We ran PBEsol on stranskiite (Zn₂CuAs₂O₈) (+1.5% biaxial strain in the (010) plane) and found that its length of lattice vector a is 5.175 Å, its cell parameter along the b axis is 5.273 Å, its c lattice constant is 6.839 Å, its density ρ is 4.909 g cm⁻³, its mean distance to the closest neighbouring atom is 1.768 Å and its d_min(Cu–first shell) is 1.908 Å. When unstrained Zn2CuAs2O8 (stranskiite, P-1) is measured, the density is 5.23 g/cm³ (single crystal, measured specific gravity).
When Zr₃HfN₄ [C2/m] (-3% uniaxial strain along [100]) is calculated with r2SCAN, the length of lattice vector a is 10.40 Å, the cell parameter along the b axis is 3.257 Å, the c lattice constant is 5.647 Å, the density ρ is 8.957 g cm⁻³, the mean distance to the closest neighbouring atom is 2.247 Å and the d_min(Zr–first shell) is 2.270 Å.
We ran PBE on ScNaK₂F₆ [I4/mmm] and found that its length of lattice vector a is 6.079 Å, its c lattice constant is 8.601 Å, its density ρ is 2.718 g cm⁻³ and its mean distance to the closest neighbouring atom is 2.253 Å.
We ran PBE on wurtzite GaN (+4.5% biaxial strain in the (0001) plane) and found that its length of lattice vector a is 3.364 Å, its c lattice constant is 5.143 Å, its density ρ is 5.517 g cm⁻³, its mean distance to the closest neighbouring atom is 1.982 Å, its d_min(N–first shell) is 1.982 Å and its longest N bond length in the first coordination shell is 2.030 Å. Measurements on unstrained GaN (P63mc) find a density of 6.1 g/cm³ (298 K). Measurements on unstrained GaN (hexagonal, P63mc) find a = 3.19, c = 5.19 Å.
We ran PBE on GeInSbS₄ [I-4m2] and found that its length of lattice vector a is 5.455 Å, its c lattice constant is 10.72 Å, its density ρ is 4.556 g cm⁻³ and its mean distance to the closest neighbouring atom is 2.666 Å.
When Al₄NiPt₃ [R3] (+2.4% biaxial strain in the (0001) plane) is calculated with PBEsol, the length of lattice vector a is 6.970 Å, the c lattice constant is 8.142 Å, the density ρ is 10.94 g cm⁻³, the mean distance to the closest neighbouring atom is 2.521 Å, the d_min(Pt–first shell) is 2.540 Å and the longest Pt bond length in the first coordination shell is 3.132 Å.
When ZrHf₃Ba₄O₁₀S₂ [P4mm] is calculated with PBE, the length of lattice vector a is 5.959 Å, the c lattice constant is 9.348 Å, the density ρ is 7.004 g cm⁻³, the mean distance to the closest neighbouring atom is 2.315 Å, the d_min(Ba–first shell) is 2.942 Å and the longest Ba bond length in the first coordination shell is 2.990 Å.
We ran PBE+U on V₃CoCaO₁₀ [P-1] and found that its length of lattice vector a is 6.165 Å, its cell parameter along the b axis is 7.350 Å and its c lattice constant is 9.063 Å.
When K3Cl2Br [I4/mmm] (+3% uniaxial strain along [110]) is calculated with PBEsol, the length of lattice vector a is 4.560 Å, the c lattice constant is 18.98 Å, the density ρ is 2.257 g cm⁻³, the mean distance to the closest neighbouring atom is 3.118 Å, the d_min(Cl–first shell) is 3.093 Å and the longest Cl bond length in the first coordination shell is 3.278 Å.
When Ti₂SrBaO₆ [Amm2] is calculated with PBEsol, the length of lattice vector a is 7.838 Å, the cell parameter along the b axis is 5.579 Å, the c lattice constant is 5.592 Å, the density ρ is 5.659 g cm⁻³, the mean distance to the closest neighbouring atom is 2.062 Å and the d_min(O–first shell) is 1.881 Å.
We ran PBE on WTaO₄ [Cmmm] and found that its length of lattice vector a is 7.057 Å, its cell parameter along the b axis is 7.095 Å, its c lattice constant is 2.786 Å, its density ρ is 10.21 g cm⁻³ and its mean distance to the closest neighbouring atom is 2.007 Å.
When Al₂AgCuSc₄ [P4/mmm] is calculated with LDA, the length of lattice vector a is 4.664 Å, the c lattice constant is 6.663 Å, the density ρ is 4.643 g cm⁻³, the mean distance to the closest neighbouring atom is 2.849 Å, the d_min(Ag–first shell) is 2.901 Å and the longest Ag bond length in the first coordination shell is 2.901 Å.
We ran PBE on Ho2CoGa6Si4 [R-3m] and found that its length of lattice vector a is 4.109 Å and its c lattice constant is 50.75 Å.
We ran PBE on Sb₂S₂Te [I4/mmm] (at 3 GPa) and found that its length of lattice vector a is 4.457 Å, its c lattice constant is 12.35 Å, its density ρ is 5.892 g cm⁻³, its mean distance to the closest neighbouring atom is 2.832 Å, its d_min(Te–first shell) is 3.559 Å and its longest Te bond length in the first coordination shell is 3.808 Å.
When Ir₃Ti₃GeSi₂ [P-6] (-2% biaxial strain in the (0001) plane) is calculated with PBEsol, the length of lattice vector a is 6.202 Å, the c lattice constant is 3.826 Å, the density ρ is 11.06 g cm⁻³, the mean distance to the closest neighbouring atom is 2.459 Å, the d_min(Si–first shell) is 2.339 Å and the longest Si bond length in the first coordination shell is 2.637 Å.
We ran r2SCAN on TaMoCSi [R3m] and found that its length of lattice vector a is 3.106 Å, its c lattice constant is 19.47 Å, its density ρ is 9.707 g cm⁻³, its mean distance to the closest neighbouring atom is 2.275 Å, its d_min(Mo–first shell) is 2.108 Å and its longest Mo bond length in the first coordination shell is 2.108 Å.
We ran r2SCAN on WMoReO₉ [P3m1] and found that its length of lattice vector a is 5.358 Å, its c lattice constant is 6.564 Å and its density ρ is 6.208 g cm⁻³.
We ran PBE on CrHfCSi [R3m] (at 6 GPa) and found that its length of lattice vector a is 3.087 Å, its density ρ is 8.770 g cm⁻³, its mean distance to the closest neighbouring atom is 2.184 Å and its average of the 3 shortest interatomic distances from the Hf site is 2.220 Å.
When Ba₂SbTaO₆ [Fm-3m] (at 5 GPa) is calculated with LDA, the length of lattice vector a is 8.319 Å, the density ρ is 7.768 g cm⁻³, the mean distance to the closest neighbouring atom is 2.177 Å, the d_min(Ta–first shell) is 1.954 Å, the longest Ta bond length in the first coordination shell is 1.954 Å and the volumetric strain is -2.998 %.
When SnSi₇ [P3m1] (+1% biaxial strain in the (0001) plane) is calculated with PBEsol, the length of lattice vector a is 3.955 Å, the c lattice constant is 12.96 Å, the density ρ is 2.984 g cm⁻³, the mean distance to the closest neighbouring atom is 2.389 Å, the d_min(Sn–first shell) is 2.512 Å and the longest Sn bond length in the first coordination shell is 2.591 Å.
We ran PBEsol on AlGaCO [P3m1] and found that its length of lattice vector a is 3.280 Å, its c lattice constant is 5.024 Å, its density ρ is 4.423 g cm⁻³, its mean distance to the closest neighbouring atom is 1.940 Å, its d_min(C–first shell) is 1.927 Å and its longest C bond length in the first coordination shell is 1.945 Å.
When antiperovskite PtCr₃N (spins ferromagnetic) is calculated with PBE, the length of lattice vector a is 3.838 Å, the density ρ is 10.72 g cm⁻³ and the mean distance to the closest neighbouring atom is 2.078 Å. Experiment gives PtCr3N (Pm-3m) a = 3.879 Å (experimental column of Table 9.1).
When In₂BrI [Cm] is calculated with LDA, the length of lattice vector a is 15.11 Å, the cell parameter along the b axis is 4.547 Å, the c lattice constant is 12.88 Å, the density ρ is 5.850 g cm⁻³, the mean distance to the closest neighbouring atom is 3.065 Å and the angle β between the conventional lattice vectors a and c is 122.9 °.
We ran PBE on PtSmSi₃ [I4mm] (-0.5% biaxial strain in the (001) plane) and found that its length of lattice vector a is 4.283 Å, its c lattice constant is 9.776 Å, its density ρ is 7.957 g cm⁻³, its mean distance to the closest neighbouring atom is 2.557 Å, its d_min(Sm–first shell) is 3.143 Å and its longest Sm bond length in the first coordination shell is 3.418 Å.